Computed values

As measured, CeGa2 (P6/mmm) has a saturation moment per atom of 0.4667 μB.
Task: estimate the r2SCAN meta-GGA result for hexagonal CeGa₂ (space group P6/mmm).
Answer: largest atomic moment 0.94 μB, magnetisation 0.18 T, size of the spin polarisation at Fermi level 64 % and lead of parallel spins over the best other order 5 meV per magnetic atom

Task: estimate the r2SCAN meta-GGA result for orthorhombic EuNiN (space group Pnma).
Answer: largest atomic moment 6.52 μB, magnetisation 1.47 T and size of the spin polarisation at Fermi level 99 %

Experiment gives CrGeTe3 (R-3) an ordered moment of 3 μB (layered van der Waals crystal, ferromagnetic, single crystal, for Cr, 10 K, magnetization) and a saturation moment per atom of 0.6 μB (layered van der Waals honeycomb, single crystal, 2 K, isothermal magnetization).
Task: estimate the rev-vdW-DF2 result for rhombohedral chromium germanium telluride (space group R-3).
Answer: largest atomic moment 3.02 μB, magnetisation 0.25 T and lead of parallel spins over the best other order 5 meV per magnetic atom

Q: What does r2SCAN meta-GGA give for tetragonal MnBe₁₅Sn₁₆P₃₂ (space group P-4) (remark: the magnetic order is undecided)?
A: The largest atomic moment is 3.92 μB and the magnetisation is 0.05 T.

Task: estimate the r2SCAN+U result for monoclinic CaLaCrVO₆ (space group Pc).
Answer: largest atomic moment 2.32 μB and magnetisation 0.00 T

Task: estimate the r2SCAN+U result for YSc7Cr8Te8O48 (space group P-1).
Answer: largest atomic moment 2.41 μB, magnetisation 0.00 T and lead of parallel spins over the best other order -6 meV per magnetic atom

Q: What does B3LYP give for Lu7Bi8MnO32 (space group C2) (remark: the magnetic order is undecided)?
A: The largest atomic moment is 3.37 μB and the magnetisation is 0.07 T.

Task: estimate the r2SCAN meta-GGA result for triclinic Bi₃Nb₁₂WO₃₆ (space group P1).
Answer: largest atomic moment 1.19 μB

In the lab, Cr2TeO6 (P42/mnm) shows an ordered moment of 2.45 μB (powder, for Cr, 4.2 K, neutron diffraction).
Task: estimate the r2SCAN+rVV10 result for inverse trirutile Cr₂TeO₆.
Answer: largest atomic moment 2.35 μB, magnetisation 0.00 T and lead of parallel spins over the best other order -39 meV per magnetic atom

Q: What does r2SCAN+rVV10 give for rhombohedral YFe (space group R-3m)?
A: The largest atomic moment is 2.22 μB, the magnetisation is 0.39 T, the size of the spin polarisation at Fermi level is 11 % and the lead of parallel spins over the best other order is 26 meV per magnetic atom.

Task: estimate the r2SCAN+U result for triclinic Ti₇VF₂₄ (space group P-1).
Answer: largest atomic moment 1.61 μB, magnetisation 0.24 T and lead of parallel spins over the best other order 3 meV per magnetic atom

Task: estimate the r2SCAN meta-GGA result for orthorhombic Y₅Ir₂Te₂ (space group Cmce) (remark: the magnetic order is undecided).
Answer: largest atomic moment 0.07 μB, magnetisation 0.05 T and size of the spin polarisation at Fermi level 19 %

Q: What does r2SCAN meta-GGA give for tetragonal MnFe₈ (space group I4/mmm)?
A: The largest atomic moment is 3.56 μB, the magnetisation is 1.84 T, the size of the spin polarisation at Fermi level is 54 % and the lead of parallel spins over the best other order is -14 meV per magnetic atom.

Q: What does r2SCAN meta-GGA give for orthorhombic manganese tetraboride (space group Pnnm)?
A: The largest atomic moment is 0.73 μB.

Task: estimate the r2SCAN meta-GGA result for orthorhombic AlTi₂O₅ (space group Cmcm).
Answer: largest atomic moment 0.34 μB, magnetisation 0.13 T and lead of parallel spins over the best other order 5 meV per magnetic atom

Task: estimate the r2SCAN meta-GGA result for trigonal NiCoTe₂ (space group P-3m1).
Answer: largest atomic moment 1.43 μB, magnetisation 0.00 T and size of the spin polarisation at Fermi level 0.00 %

Task: estimate the r2SCAN meta-GGA result for tetragonal ThPt₂Al₂ (space group P4/nmm) (remark: the magnetic order is undecided).
Answer: largest atomic moment 0.08 μB, magnetisation 0.03 T and size of the spin polarisation at Fermi level 3 %

Q: What does r2SCAN+U give for monoclinic GdNiO₂ (space group C2/m)?
A: The largest atomic moment is 6.85 μB, the magnetisation is 0.00 T and the lead of parallel spins over the best other order is -7 meV per magnetic atom.

Task: estimate the r2SCAN meta-GGA result for triclinic PtIn₃₁S₃₂ (space group P1) (remark: the magnetic order is undecided).
Answer: largest atomic moment 0.41 μB, magnetisation 0.01 T and lead of parallel spins over the best other order 0.0 meV per magnetic atom

Q: What does r2SCAN meta-GGA give for orthorhombic CaFe₄O₆ (space group Cmcm)?
A: The largest atomic moment is 3.52 μB, the magnetisation is 0.00 T and the lead of parallel spins over the best other order is -118 meV per magnetic atom.

Q: What does r2SCAN meta-GGA give for ThCo2Sn2 (space group P4/nmm)?
A: The largest atomic moment is 1.35 μB, the magnetisation is 0.00 T and the size of the spin polarisation at Fermi level is 0.00 %.

Task: estimate the r2SCAN meta-GGA result for Ti4NiAl11 (space group P4mm) (remark: the magnetic order is undecided).
Answer: largest atomic moment 0.57 μB, magnetisation 0.00 T, size of the spin polarisation at Fermi level 0.00 % and lead of parallel spins over the best other order -1 meV per magnetic atom

Q: What does r2SCAN+U give for monoclinic Bi₇Cu₁₆NbO₃₂ (space group C2) (remark: the magnetic order is undecided)?
A: The largest atomic moment is 0.65 μB, the magnetisation is 0.00 T and the lead of parallel spins over the best other order is -5 meV per magnetic atom.

Q: What does HSE06 hybrid DFT give for trigonal Ni₂V₄O₉ (space group P-3c1)?
A: The largest atomic moment is 1.67 μB and the magnetisation is 0.00 T.

Task: estimate the r2SCAN meta-GGA result for orthorhombic Mn₄Al₃B₂ (space group Cmmm).
Answer: largest atomic moment 2.97 μB, magnetisation 0.00 T, size of the spin polarisation at Fermi level 0.00 % and lead of parallel spins over the best other order -39 meV per magnetic atom

When Ba2IrO4 (I4/mmm) is measured, the ordered moment is 0.34 μB (for Ir, muon spin rotation).
Q: What does r2SCAN meta-GGA give for tetragonal Ba₂IrO₄ (space group I4/mmm) (remark: the magnetic order is undecided)?
A: The largest atomic moment is 0.41 μB, the magnetisation is 0.10 T, the size of the spin polarisation at Fermi level is 35 % and the lead of parallel spins over the best other order is 0.0 meV per magnetic atom.

Task: estimate the HSE06 hybrid DFT result for triclinic BeFe₈Ga₇Te₈O₄₈ (space group P1) (remark: the magnetic order is undecided).
Answer: largest atomic moment 4.12 μB and magnetisation 0.02 T

Task: estimate the r2SCAN meta-GGA result for cubic U₃Ge (space group Pm-3m) (remark: the magnetic order is undecided).
Answer: largest atomic moment 0.57 μB, magnetisation 0.29 T, size of the spin polarisation at Fermi level 21 % and lead of parallel spins over the best other order 2 meV per magnetic atom

Task: estimate the r2SCAN meta-GGA result for triclinic BiPt₂O₄ (space group P-1) (remark: the magnetic order is undecided).
Answer: largest atomic moment 0.20 μB, magnetisation 0.00 T, size of the spin polarisation at Fermi level 0.00 % and lead of parallel spins over the best other order -1 meV per magnetic atom

Task: estimate the r2SCAN+rVV10 result for L11 NiCu (space group R-3m) (remark: the magnetic order is undecided).
Answer: largest atomic moment 0.45 μB, magnetisation 0.00 T, size of the spin polarisation at Fermi level 0.00 % and lead of parallel spins over the best other order -3 meV per magnetic atom

Task: estimate the r2SCAN meta-GGA result for hexagonal PrCuGe (space group P-6m2) (remark: 4f moments left out).
Answer: largest atomic moment 0.06 μB, magnetisation 0.04 T and size of the spin polarisation at Fermi level 40 %

Q: What does r2SCAN meta-GGA give for TaV2C (space group Cm)?
A: The largest atomic moment is 0.89 μB, the magnetisation is 0.00 T, the size of the spin polarisation at Fermi level is 0.00 % and the lead of parallel spins over the best other order is -5 meV per magnetic atom.